DFT results

Crystal  Space group  Case  Method  Cell volume per atom [A^3/atom]  measured
CuNa₂CsO₂  #139  -  PBEsol  17  -
Pd3Zn  I4/mmm  -  PET-OMAD-S (machine-learned potential)  14  -
Cd₅Au  #189  -  AM05  20  -
MgCaBaTe₃  #63  -1.5% isotropic strain within the (100) plane  PBEsol  32  -
Cd₂Sr₂SiGe  #99  -  r2SCAN  26  -
SnSi₅C₆  #25  -  WC  11  -
HgCa₂NAs  #123  -  PBEsol  20  -
IrAgRb₂F₆  #225  -  ωB97X  17  -
CuInSnTe3Se  P1  -  HSE06  32  -
BiY₂O₂  #139  +2.4% isotropic strain within the (100) plane  LDA  19  -
PtSnHfSe₆  #146  -  HSE06+D3(BJ)  23  -
LaGa2  P6/mmm  -  PET-OMat-S (machine-learned potential)  24  volume 23.71 Å³/atom (diffraction)
Al₃CuAg  #107  -  mBEEF  15  -
fluorite-type Sn₂Pt  -  -  r2SCAN  23  volume 22.19 Å³/atom (diffraction)
TiWPtAl3  Amm2  -  r2SCAN  15  -
HfTe  #187  -  r2SCAN  23  -
CuAuPt₂  #99  -  r²SCAN+rVV10  15  -
Ga₆P₃Sb₂As  #8  -  LDA  23  -
GaHf₂  #139  -  PBEsol  19  GaHf2 (I4/mcm): volume 19.74 Å³/atom (diffraction)
CdZn2In2O6  R3m  -3% biaxial strain in the (11-20) plane  r2SCAN  13  -
WDyO₄  #65  -  HSE06  13  -
K₆H₄IBr  #12  -  HSE06  29  -
FeSi2  Fm-3m  +2.4% biaxial strain in the (001) plane  HSE06  13  unstrained FeSi2 (P4/mmm): volume 12.47 Å³/atom (diffraction)
AuKCs₃Cl₃  #123  -  PBEsol  40  -